DFT results

Formula  Symmetry  Case  Method  Remark  Result  experiment
PtSSb  No. 198  under 6 GPa  MS-PBEl  -  reflectivity at 589 nm 37.63 %; Im(ñ) at 193 nm 2.232  -
sodium metathioantimonite  No. 12  -  GGA-PBEsol  -  V/N 22.3 Å3/atom  NaSbS2 (P-1): volume = 23.95 Å³/atom (diffraction)
Ba2Pd4AuBi3  P-4m2  -  r²SCAN+SOC  -  density of states within about 0.2 eV of the Fermi energy 0.483 states/eV per atom  -
Rb2NaAuH6  I4/mmm  -  TPSSh  -  theoretical band gap 3.08 eV  -
FeGaV6  No. 200  -  MACE-MPA-0 (machine-learned potential)  -  Hill shear modulus 65.98 GPa; Hill Young's modulus EH 169.4 GPa; single-crystal elastic constant C11 240.4 GPa; single-crystal elastic constant C12 75.33 GPa; single-crystal elastic constant C44 56.77 GPa; Poisson's ratio (Voigt–Reuss–Hill average) 0.283  -
Cd2S3Sn  No. 12  Immm-type ordering  r²SCAN  -  density of states within about 0.4 eV of the Fermi energy 0.095 states/eV per atom  -
NiZrO3  R-3  -  rigid-ion Morse (force field)  -  Hill shear modulus 64.84 GPa; Hill Young's modulus EH 171.6 GPa; single-crystal elastic constant C11 295.8 GPa; single-crystal elastic constant C12 129.1 GPa; single-crystal elastic constant C13 98.98 GPa; single-crystal elastic constant C33 229.2 GPa  -
scheelite-type PbWO4  I41/a  -  HSE06  -  theoretical minimum direct energy gap 4.638 eV  band gap = 3.9 eV (scheelite)
Cu3As2O8  P-1  -1.5% uniaxial strain along [100]  HSE06  not the ground state  highest spin magnetic moment among all atomic sites 0.788 Bohr magnetons; energy relative to the unstrained structure 0.777 meV/atom; uniaxial stress (+ tensile, − compressive) -1.324 GPa  -
MoCo4Al5  P4/mmm  -1.2% biaxial strain in the (001) plane  PET-OMat-S (machine-learned potential)  -  V/N 12.2 Å3/atom  -
As4S3Se2  No. 15  -1.2% uniaxial deformation along [100]  r²SCAN+D3(BJ)  -  median of the optical transition energies 4.005 eV; energy relative to the unstrained structure 0.765 meV/atom; uniaxial stress (+ tensile, − compressive) -0.757 GPa  -
Pt5W  No. 123  under 20 GPa  r²SCAN  -  lattice constant a 2.706 Å; lattice parameter c 11.84 Å; ρ 22.20 g/cm³; average nearest-neighbor distance ⟨dNN⟩ 2.704 Å; minimum first-shell distance around W 2.703 Å; largest W–ligand distance in the first coordination shell 2.706 Å  -
CrIr2Ni9  P4/mmm  on the lattice of CrFe2Ni9  r²SCAN  -  single-crystal elastic constant C13 227.8 GPa; single-crystal elastic constant C33 375.2 GPa; single-crystal elastic constant C44 165.8 GPa; highest spin magnetic moment among all atomic sites 2.656 Bohr magnetons; Poisson's ratio (Voigt–Reuss–Hill average) 0.310; longitudinal acoustic velocity (polycrystalline average) 5.949 km/s  -
CdMgSeTe  No. 31  -  LC-ωPBE  -  theoretical band gap 6.58 eV  -
GeRa2SiSr2  No. 115  -  r²SCAN  -  theoretical band gap 0.28 eV  -
Ge2NiPd2W  No. 115  -  GGA-PBEsol  -  V/N 14.6 Å3/atom  -
As8SiSn3Zn4  No. 5  -  r²SCAN  -  Sn-site bond length averaged over the 4 nearest neighbours 2.640 Å  -
Be2P3SbSi2  No. 5  same cell size and shape as Be2Si2P3As  r²SCAN  -  average nearest-neighbor distance ⟨dNN⟩ 2.175 Å; Sb-site bond length averaged over the 4 nearest neighbours 2.412 Å  -
Cd4SSe2Te  P4/mmm  at 1.5 GPa  GGA-PBEsol  -  density of states within about 0.2 eV of the Fermi energy 0.199 states/eV per atom  -
AgCu5Ni  No. 160  -  LDA  doubtful: it includes the strain energy of another functional's geometry  E_f 0.12 eV per atom  -
Al4Ge2NiY2  No. 139  -3.6% (110) biaxial strain  PBEsol+DMFT  -  max. long-lived d moment (PM state) 0.014 Bohr magnetons; maximum instantaneous local moment of a d shell 0.948 Bohr magnetons; mass enhancement m*/m 1.012  -
LaO6Pb2Ta  No. 87  -  GGA-PBEsol  -  ρ 9.101 g/cm³; average nearest-neighbor distance ⟨dNN⟩ 2.152 Å; lattice constant a 5.917 Å; lattice parameter c 8.653 Å; La-site bond length averaged over the 6 nearest neighbours 2.362 Å  -
spinel trisilicon tetranitride  -  -0.8% uniaxial deformation along [110]  HSE06  -  theoretical band gap 4.72 eV  unstrained Si3N4 (cubic spinel, Fd-3m): band gap = 4.8 eV (powder, soft X-ray absorption and emission spectroscopy)
RhAgNiAl5  P3m1  at 6 GPa  HSE06  -  V/N 14.5 Å3/atom  -
AsC2Mn4Ni  No. 187  -  GGA-PBEsol  -  lattice constant a 2.889 Å; lattice parameter c 11.54 Å; ρ 7.516 g/cm³; average nearest-neighbor distance ⟨dNN⟩ 2.088 Å; minimum first-shell distance around C 1.938 Å; largest C–ligand distance in the first coordination shell 1.974 Å  -
F3PdTl  No. 221  -  LDA  -  theoretical band gap 0.00 eV  -
AgGa5Ru4  No. 123  -  GGA-PBEsol  -  bulk modulus 186 GPa  -
Nb2P3  No. 12  -  GGA-PBEsol  -  theoretical band gap 0.00 eV  -
Na2SSiTe2  No. 107  -  PET-OMat-S (machine-learned potential)  -  V/N 28.7 Å3/atom  -
Pt3Se8W  No. 12  -  r²SCAN+rVV10  -  ρ 8.957 g/cm³; average nearest-neighbor distance ⟨dNN⟩ 2.523 Å; lattice constant a 10.90 Å; lattice parameter b 7.430 Å; lattice parameter c 8.412 Å; conventional unit-cell parameter β 130.3 °  -
Pb4SSeTe2  No. 8  -  GGA-PBEsol  -  V/N 36.6 Å3/atom  -
Ga2Li2S3Te  No. 5  -  GGA-PBEsol  -  ρ 3.597 g/cm³; average nearest-neighbor distance ⟨dNN⟩ 2.357 Å; lattice constant a 11.84 Å; lattice parameter b 5.648 Å; lattice parameter c 5.862 Å; conventional unit-cell parameter β 117.3 °  -